{"formula": "AgLaTe₂", "sg": "R3̄m", "xc": "r2SCAN meta-GGA", "direction-averaged hole mass m_h (harmonic mean) [m0]": 0.530}
{"formula": "MgAl2Se4", "sg": "I-42m", "xc": "evGW0@r2SCAN", "calculated bandgap [eV]": 3.83}
{"formula": "Cd6Ga2N", "sg": "Fm-3m", "xc": "DFT (PBEsol)", "K_0 [GPa]": 67}
{"formula": "AgCu₃Ga₂", "sg": "P3m1", "xc": "DFT (PBEsol)", "ρ_0λ along c [10⁻¹⁶ Ω m²]": 9.773}
{"formula": "CuAu₃In₈", "sg": "Pm3̄m", "xc": "DFT (PBEsol)", "calculated bandgap [eV]": 0.00}
{"formula": "ZrCuSn", "sg": "P6̄m2", "xc": "DFT (PBEsol)", "formation energy [eV/atom]": -0.42}
{"formula": "Mg₄SnZnO₆", "sg": "P3̄m1", "xc": "r2SCAN meta-GGA", "formation energy [eV/atom]": -2.35}
{"formula": "CuPN₂", "sg": "I4̄2d", "xc": "DFT (PBEsol)", "remark": "without LO-TO splitting", "highest-frequency Γ mode without LO–TO splitting [cm^-1]": 976}
{"formula": "SrMgSi", "sg": "Pnma", "xc": "DFT (PBEsol)", "formation energy [eV/atom]": -0.43}
{"formula": "Zr3TiAg4In4", "sg": "P-43m", "xc": "HSE06 hybrid DFT", "Γ-point frequency of the computational cell's topmost phonon branch [cm^-1]": 203.5, "mixing energy relative to ZrAgIn and TiAgIn in the F4̄3m structure [meV atom⁻¹]": 7.599}
{"formula": "MgCdTe2", "sg": "I-42d", "xc": "DFT (PBEsol)", "low-frequency dielectric constant": 9.5}
{"formula": "InGa5P5Sb", "sg": "P3m1", "case": "on the lattice of InGa5As5Sb", "xc": "GFN1-xTB (tight binding)", "remark": "without LO-TO splitting", "highest-frequency Γ mode without LO–TO splitting [cm^-1]": 337}
{"formula": "TaV2MoO6", "sg": "R3", "case": "at 7.5 GPa", "xc": "HSE06 hybrid DFT", "remark": "doubtful", "calculated bandgap [eV]": 1.89}
{"formula": "SrZn₂As₂", "sg": "P3̄m1", "xc": "DFT (PBEsol)", "ρ_calc [g cm⁻³]": 5.588, "⟨d_NN⟩ [Å]": 2.641, "lattice parameter along the a axis [Å]": 4.191, "lattice constant c [Å]": 7.193, "average distance from the As site to its 4 nearest neighbors [Å]": 2.539, "lab value": "a = 4.223, c = 7.268 Å (powder X-ray diffraction)"}
{"formula": "ordered Rb₀.₅K₀.₅O", "sg": "C2/c", "case": "[001] axis strained uniaxially by +2.25%", "xc": "DFT (PBEsol)", "minimum optical phonon frequency ω_min at the Γ point (imaginary modes negative) [cm^-1]": 65.34}
{"formula": "Mg₂Pt₄Zn₂B", "sg": "I4/mmm", "xc": "DFT (PBEsol)", "minimum optical phonon frequency ω_min at the Γ point (imaginary modes negative) [cm^-1]": 68.52, "basal-plane ρ_e-ph at 300 K [μΩ cm]": 19.64, "300 K lattice-scattering resistivity along c [μΩ cm]": 12.11, "electron-phonon coupling constant λ": 0.438, "electron mean free path at 300 K [nm]": 10.79}
{"formula": "HfSn₃S₆Te₂", "sg": "P3m1", "xc": "r2SCAN+D3(BJ)", "volume [Å^3/atom]": 25.0}
{"formula": "Y₃MoO₆", "sg": "R3̄", "xc": "PBEsol+SOC", "remark": "doubtful", "net spin moment [μB per atom]": 0.00}
{"formula": "ordered Mg₀.₂₅Cd₀.₂₅Zn₀.₅S₀.₇₅Se₀.₂₅", "sg": "Cm", "xc": "LMBJ", "direction-averaged hole mass m_h (harmonic mean) [m0]": 0.645}
{"formula": "V2MoFe", "sg": "Fm-3m", "xc": "HSEsol", "VRH Poisson's ratio": 0.284, "aggregate compressional wave velocity V_P [km s⁻¹]": 7.246, "transverse sound velocity v_t of the polycrystalline aggregate [km s⁻¹]": 3.977, "Debye temperature derived from elastic moduli [K]": 570.2}
{"formula": "HgCu", "sg": "P6̄m2", "xc": "HSE06 hybrid DFT", "average DOS within approximately ±0.2 eV of the Fermi level [states/eV per atom]": 0.246}
{"formula": "Ga₂SiSe", "sg": "I4̄2d", "xc": "DFT (PBEsol)", "remark": "doubtful", "low-frequency dielectric constant": 16.4}
{"formula": "ordered AuBr₀.₅I₀.₅", "sg": "P4̄2₁m", "case": "[110] axis strained by +1%, remaining dimensions unchanged", "xc": "rVV10", "elastic strain energy [meV atom⁻¹]": 0.272, "axial stress under uniaxial loading (tensile positive) [GPa]": 0.278}
{"formula": "YIn₂Ga₂", "sg": "I4/mmm", "xc": "r2SCAN meta-GGA", "minimum optical phonon frequency ω_min at the Γ point (imaginary modes negative) [cm^-1]": -48.97}